Within PET-MAD-S 1.6 (machine-learned potential), Heusler TiRu₂Al is found to have an average volume per atom of 13.9 A^3/atom.
Within DFT-PBEsol, ordered chalcopyrite ZnSnP₂ is found to have an average volume per atom of 22.3 A^3/atom.
Within DFT-PBEsol, SnPbGe₂Se₄ in #123 is found to have an average volume per atom of 24.8 A^3/atom.
In the lab, GaAs (F-43m) shows a volume of 22.59 Å³/atom (diffraction). Within PBEsol+D3, zinc-blende GaAs in #216 is found to have an average volume per atom of 22.7 A^3/atom.
Within SevenNet-0 (machine-learned potential), Bi₂ScFeO₆ in #146 is found to have an average volume per atom of 13.5 A^3/atom.
TaNbGeSe in #1 was studied in WC, where its average volume per atom equals 17.6 A^3/atom.
SnCSi₁₀ in #6 was studied in GFN1-xTB (tight binding), where its average volume per atom equals 20.3 A^3/atom.
Experimentally, AgGaO2 (Pna21) has a volume of 13.59 Å³/atom (293 K, diffraction). AgGaO₂ in #156 was studied in DFT-PBEsol, where its average volume per atom equals 13.2 A^3/atom.
PbSbAsO6 in P312 was studied in DFT-PBE, where its average volume per atom equals 14.2 A^3/atom.
NbCu in P63/mmc was studied in MACE-MPA-0 (machine-learned potential), where its average volume per atom equals 16.8 A^3/atom.
Within DFT-PBE, HfNi₂Si₂ in #139 is found to have an average volume per atom of 13.7 A^3/atom.
Within PET-OMAD-S (machine-learned potential), In₆As₂PSb₃ in #157 is found to have an average volume per atom of 30.8 A^3/atom.
When Ga2O3 (C2/m) is measured, the volume is 10.44 Å³/atom (273 K, diffraction). β-Ga₂O₃ in #12 was studied in SevenNet-l3i5 (machine-learned potential), where its average volume per atom equals 11.0 A^3/atom.
SiC₃ in #115 was studied in DFT-PBEsol, where its average volume per atom equals 7.9 A^3/atom.
Within DFT-PBEsol, YSc₄N₅ in #12 is found to have an average volume per atom of 11.8 A^3/atom.
Within DFT (LDA), Bi2Sb2S3Te3 in Cm is found to have an average volume per atom of 27.7 A^3/atom.